Simulation summary

DFT-r2SCAN run on Cu16SiB16S31 [P2] finished: bulk modulus K = 121 GPa
DFT-r2SCAN run on MgAl2O4 [Pmma] finished: bulk modulus K = 190 GPa [observed: MgAl2O4 (spinel, Fd-3m): bulk modulus = 192 GPa (single crystal, 300 K, high-pressure single-crystal X-ray diffraction)]
r2SCAN+U run on FeAlO3 [C2/m] finished: bulk modulus K = 183 GPa
DFT-r2SCAN run on PdGeTeO6 [P312] finished: bulk modulus K = 152 GPa